CaTaNbO6 in Cm; r2SCAN meta-GGA (remark: doubtful); electron band mass 1.53 m0
TaBa2RbO5 in #71; HSE06 hybrid DFT; bulk modulus B0 87 GPa
Zn3GaHf2 in #166; HSE06 hybrid DFT; calculated band gap 0.00 eV
orthorhombic tridymite (silicon(IV) oxide) in #20; DFT-LDA; mean atomic volume 13.0 A^3/atom; vs experiment: volume = 15.08 Å³/atom (diffraction)
Al2CN2O2 in #194; WC (remark: doubtful: it includes the strain energy of another functional's geometry); formation energy per atom -1.57 eV atom⁻¹
ordered CdBe2S2.5Se0.5 in #160; HSE06 hybrid DFT; mean atomic volume 18.1 A^3/atom
InIrHfMg in #216; HSE06 hybrid DFT; mean atomic volume 17.6 A^3/atom
Ca2H2O2ClBr in #156; OFR2; calculated smallest valence-to-conduction band gap at the same k-point 4.834 eV